Calculated properties

Compound & Space group & System & Functional & Remark & Result & observed \\
\hline
WSSe & - & freestanding sheet, under an in-plane biaxial strain of +0.75% & DFT (PBEsol) & doubtful & ionisation energy 5.85 eV & - \\
Ge$_3$Si$_3$N$_8$ & Cc & - & DFT (PBE) & - & cell volume per atom 11.7 Å3/atom & - \\
dysprosium orthoniobate (DyNbO$_4$) & I4$_1$/amd & - & DFT (PBEsol) & - & maximum site-projected spin moment 4.840 μB & - \\
CCTO (calcium copper titanium oxide) & - & - & DFT (PBE) & - & ρ$_{calc}$ 4.913 g/cm3; mean nearest-neighbour (NN) spacing 2.013 Å; lattice parameter a 7.460 Å; average nearest-neighbor distance at the 6-coordinate Ti site 1.981 Å & a = 7.392 Å (A-site ordered cubic perovskite, powder XRD with internal Si standard) \\